First-principles data

Nb4AlC2P (space group P-6m2, no. 187), germanium dopant on an aluminum site (Ge(Al)), substitution level 1/4 / DFT-LDA / DOS within ~0.4 eV of E_F: 0.395 states/eV per atom
Mg14GaSn (space group P4/mmm, no. 123), neutral magnesium vacancy (V(Mg)) (site 1 of 5), 32-atom host supercell / r²SCAN+rVV10 / DOS within ~0.4 eV of E_F: 0.364 states/eV per atom
TiRh5(1 0 0) (space group Cmmm, no. 65), slab thickness = 3.8 Å / HSE06 hybrid DFT (remark: doubtful: it includes the strain energy of another functional's geometry) / specific surface energy: 2.66 J m-2
Ni2AuSn(1 0 1) (space group I4/mmm, no. 139), slab thickness = 13.2 Å / DFT (PBEsol) / specific surface energy: 1.19 J m-2
CrMn2Co (space group P4/mmm), (110) surface, 4.0 Å film / DFT (PBEsol) (remark: doubtful) / net magnetization: 1.09 μB/atom
Mg2Pd4AuBi (space group R-3m), (11-20) surface, 11.3 Å film / r2SCAN meta-GGA / theoretical E_g: 0.00 eV
CaMnFeGe2 (space group I-4m2), (100) surface, 7.7 Å film / DFT (PBEsol) / specific surface energy: 1.59 J m-2
Sr8Ca (space group I4/mmm), (001) surface, 8.8 Å film / HSE06 hybrid DFT / DOS within ~0.2 eV of E_F: 1.082 states/eV per atom
TiAl3-type VPd3 / MN15-L / DOS within ~0.4 eV of E_F: 0.843 states/eV per atom / spin polarisation in the vicinity of the Fermi level: 50.85 % / maximum spin magnetic moment on a single atom: 2.237 μ_B
BaCu2Si (space group P63/mmc), (10-10) surface, 10.7 Å film / HSE12s / DOS within ~0.2 eV of E_F: 0.267 states/eV per atom
ScPd4Au3(1 0 0) (space group I4/mmm, no. 139), slab thickness = 4.1 Å / DFT (PBEsol) / specific surface energy: 1.62 J m-2
GaAl5As4Sb2 (space group P3m1, no. 156), lead dopant on an aluminum site (Pb(Al)) (site 2 of 5), substitution level 1/20 / HSE06 hybrid DFT / theoretical gap between the highest occupied and lowest unoccupied levels: 0.000 eV
Cs2SrGe2Se4 (space group C2/m, no. 12) / DFT-LDA (remark: doubtful: it includes the strain energy of another functional's geometry) / ΔE_f: -1.01 eV/atom
RhCoNi4Al6 (space group Pmm2), Au substituting for Ni (site 4 of 4), 1 in 8 / DFT (PBEsol) / DOS within ~0.4 eV of E_F: 0.474 states/eV per atom / spin polarisation in the vicinity of the Fermi level: -0.51 % / total magnetic moment per cell: 0.464 μ_B / maximum spin magnetic moment on a single atom: 0.257 μ_B
Zr4ZnGa (space group I422), neutral Zn interstitial, 24-atom cell, from the pure elements / r2SCAN meta-GGA / defect formation enthalpy ΔH_f: 1.96 eV
Ba2Mg2AsPH2 (space group P31m, no. 157) / r2SCAN meta-GGA / electron effective mass: 0.41 mₑ
Zr3TiMo2N6 (space group C2/m) / MACE-MPA-0 (machine-learned potential) / G_Hill: 110.6 GPa / aggregate Young's modulus Y (VRH): 291.6 GPa / Poisson's ratio from the Hill-averaged bulk and shear moduli: 0.318 / aggregate compressional wave velocity V_P: 7.596 km/s / transverse elastic wave velocity in the polycrystal: 3.921 km/s / Θ_D (elastic): 579.2 K
Li2ZnGeO4 (space group Pmn21, no. 31), neutral germanium antisite on the zinc site (Ge(Zn)), 32-atom cell, μ_i = μ_i(pure element) / PET-OMat-S (machine-learned potential) / defect formation enthalpy ΔH_f: 1.86 eV
InGaS3 (space group P61, no. 169), germanium dopant on a gallium site (Ge(Ga)), substitution level 1/6 / r2SCAN meta-GGA / theoretical largest spacing between adjacent energy levels near the Fermi level: 1.972 eV / theoretical gap between the highest occupied and lowest unoccupied levels: 0.000 eV; vs measured: undoped InGaS3 (P61): band gap 2.73 eV (imaging spectroscopic ellipsometry)
Ti7Co6 (space group R-3m), (10-11) surface, 12.5 Å film / HSE06 hybrid DFT / theoretical E_g: 0.00 eV
SiSb2Te4 (space group R-3m, no. 166), two-dimensional (2D) nanosheet, layer count 2 / r²SCAN+rVV10 / avg. NN distance r_NN: 2.954 Å / out-of-plane distance between the outermost atoms: 24.63 Å / average spacing between neighboring layers: 13.88 Å
EuPdP(11-20) (space group P63/mmc, no. 194), slab thickness = 4.1 Å / HSE06 hybrid DFT / spin polarisation in the vicinity of the Fermi level: 25.23 % / maximum spin magnetic moment on a single atom: 6.874 μ_B
Mg2Pd6B (space group Fm-3m, no. 225) / PET-OMat-S (machine-learned potential) / bulk modulus B_0: 137 GPa
Mo3N2 (space group C2/c, no. 15), neutral molybdenum interstitial (Mo(i)), 30-atom cell, Mo-rich growth conditions / HSE06 hybrid DFT (remark: doubtful: it includes the strain energy of another functional's geometry) / defect formation enthalpy ΔH_f: 5.99 eV